First-principles data

hexagonal WSi2 [P6222], +2.4% biaxial strain in the (0001) plane | PBE | lowest optical phonon frequency at Γ (imaginary shown as negative): 136.2 cm⁻¹
rhombohedral Al4C3 | SCAN | calculated smallest direct gap: 2.334 eV
Nb2O5 [Pmm2, #25], +3% biaxial strain in the (001) plane | PBE | cell volume per atom: 13.2 Å³/atom [expt.: unstrained Nb2O5 (C2/c): volume = 11.91 Å³/atom (diffraction)]
Hf3PbSr2O9 [P4/mmm, #123] | PBE0@PBE | calculated smallest direct gap: 5.296 eV
InAl2As3 [C222], +0.8% uniaxial strain along [010] | PBEsol | cell volume per atom: 24.6 Å³/atom
Hf3Sn3N8 [R-3m], -2% biaxial strain in the (11-20) plane | PBEsol (remark: doubtful: the gap is so narrow that the bands may be inverted) | direction-averaged hole mass mh (harmonic mean): 0.335 m_e
Cd2PI [R3m], +3% uniaxial strain along [1-100] | PET-OMat-S (machine-learned potential) | strain-induced change in total energy: 3.936 meV/atom | tension-positive uniaxial stress: 1.269 GPa
B1 RbF | MS2 | cell volume per atom: 22.7 Å³/atom [expt.: volume = 22.43 Å³/atom (diffraction)]
Sn3Ge3As8 [R3, #146], -3% uniaxial strain along [0001] | PBE | strain-induced change in total energy: 4.848 meV/atom | tension-positive uniaxial stress: -1.778 GPa
Ga4Al2P3As3 [P3m1] | PET-OMat-S+D3(BJ) (machine-learned potential) | lowest optical phonon frequency at Γ (imaginary shown as negative): 41.04 cm⁻¹
Ti6CrC4Si [P-6m2, #187] | PET-OMat-S (machine-learned potential) | bulk elastic modulus: 200 GPa
BiSbTe3, ultrathin sheet, +1.5% biaxial strain in its plane | HSE06@PBE | E_vac − E_CBM: 4.34 eV